formula	space group	case	method	remark	result	experimental value
triclinic W12TaMo	P-1, No. 2	-	EAM (force field)	-	shear modulus (Hill average) 147.8 GPa; Young's modulus (Hill average) 380.0 GPa; highest zone-centre vibration of the computed cell 244.5 cm⁻¹; energy of mixing from W6Mo and W6Ta in the C2/m structure -3.010 meV/atom; Poisson's ratio (Hill average) 0.285; longitudinal speed of sound in a polycrystal 5.167 km/s	-
KMgAs	P4/nmm	(100) surface, 11.4 Å film	GLLB-SC	-	computed band gap 2.79 eV	-
tetragonal CuIn2PS2	I-4m2, No. 119	(100) surface, 6.0 Å thick	PBE+D3(BJ)	-	computed band gap 0.00 eV	-
trigonal ditantalum nitride	P-31m, No. 162	neutral interstitial H, 27-atom host supercell, Ta-rich regime	PET-OMat-S (machine-learned potential)	-	formation energy 0.18 eV	-
trigonal ZrV2CN2	P3m1, No. 156	(11-20) surface, 6.1 Å thick	PW91	-	work function 3.24 eV	-
trigonal Pd5Ni	P-3m1, No. 164	-	MEAM (force field)	-	volume 14.2 Å³/atom	-
rhombohedral BaPtZnGa	R3m, No. 160	(11-20) surface, 4.4 Å thick	PET-MAD-S 1.6 (machine-learned potential)	-	surface energy 0.75 J/m2	-
monoclinic In3Al3Sb2P2As2	Cm, No. 8	-	GGA-PBE	-	volume 27.4 Å³/atom	-
trigonal ordered TiS1.5Se0.5	P3m1, No. 156	neutral S monovacancy (site 1 of 3), pure-element reservoirs, 24-atom supercell	DFT-LDA	doubtful: it includes the strain energy of another functional's geometry	formation energy 2.97 eV	-
hexagonal tungsten carbide	P-6m2, No. 187	-	optB86b-vdW	-	volume 10.5 Å³/atom	volume 10.38 Å³/atom (300 K, diffraction)
Li2TaNbO6	Amm2	-	GGA-PBE	-	computed band gap 3.40 eV	-
CuPt-ordered In0.5Ga0.5As	R3m, No. 160	(11-20) surface, 8.3 Å thick	GGA-PBEsol	-	surface energy 0.56 J/m2	-